{"compound": "Mg2ZnCdSe4", "space_group": "Cm", "system": "+3% biaxial strain in the (010) plane, other dimensions held", "method": "r²SCAN", "static dielectric constant κ": 8.9}
{"compound": "CoNi5", "space_group": "P-62m", "method": "GGA-PBEsol", "net spin moment [μB/atom]": 0.83}
{"compound": "Cd3PBrI2", "space_group": "Pm", "system": "-1.5% uniaxial strain along [010]", "method": "GGA-PBEsol", "calculated band gap [eV]": 1.14}
{"compound": "MgAgAlTe3", "space_group": "Cm", "method": "HSE", "volume per atom [Å³/atom]": 31.9}
{"compound": "ScRuCoP2", "space_group": "I-4m2", "method": "PBEsol+DMFT", "maximum long-time d-shell magnetic moment in the paramagnetic phase [μ_B]": 0.105, "maximum equal-time d-shell moment [μ_B]": 1.416, "mass enhancement m*/m": 1.148}
{"compound": "Ba2Cu2Cd2S5", "space_group": "C2/m", "system": "-2% uniaxial strain along [001]", "method": "GGA-PBEsol", "remark": "doubtful", "static dielectric constant κ": 15.9}
{"compound": "BeZnSi2Sb4", "space_group": "I-4", "method": "r2SCAN+SOC", "direction-averaged hole mass m_h (harmonic mean) [m0]": 0.137}
{"compound": "chalcopyrite zinc germanium diarsenide", "system": "-2% uniaxial strain along [100]", "method": "r²SCAN", "volume per atom [Å³/atom]": 22.4, "measured": "unstrained ZnGeAs2 (I-42d): volume = 22.40 Å³/atom (diffraction)"}
{"compound": "IrCoNi2Si2", "space_group": "P4mm", "method": "r²SCAN", "density [g/cm3]": 9.945, "mean NN distance [Å]": 2.294, "unit-cell edge length a [Å]": 3.451, "c [Å]": 5.954, "average of the 13 shortest interatomic distances from the Co site [Å]": 2.695}
{"compound": "SrGa4S7", "space_group": "C2/c", "method": "DFT-LDA", "remark": "doubtful: it includes the strain energy of another functional's geometry", "E_form [eV per atom]": -0.99}
{"compound": "RuZn2Ge", "space_group": "P63/mmc", "method": "r²SCAN", "electronic DOS in a window of about ±0.2 eV centered on the Fermi energy [states/eV per atom]": 0.471}
{"compound": "Mo2WAl", "space_group": "Fm-3m", "method": "GGA-PBEsol", "bulk resistivity at room temperature [μΩ·cm]": 18.4}
{"compound": "RuRhPtAl3", "space_group": "Amm2", "method": "r2SCAN+SOC", "remark": "doubtful: it includes the strain energy of another functional's geometry", "E_form [eV per atom]": -1.04}
{"compound": "HfMoS3Te", "space_group": "P3m1", "system": "at 4 GPa", "method": "HSE06+D3(BJ)", "volume per atom [Å³/atom]": 18.5}
{"compound": "MgNb2Ti", "space_group": "P4/mmm", "system": "on the lattice of MgZr2Ti", "method": "r²SCAN", "remark": "without LO-TO splitting", "highest optical phonon frequency at Γ [cm⁻¹]": 245}
{"compound": "CsRb2TcO4", "space_group": "I-4", "method": "HISS", "calculated band gap [eV]": 2.94}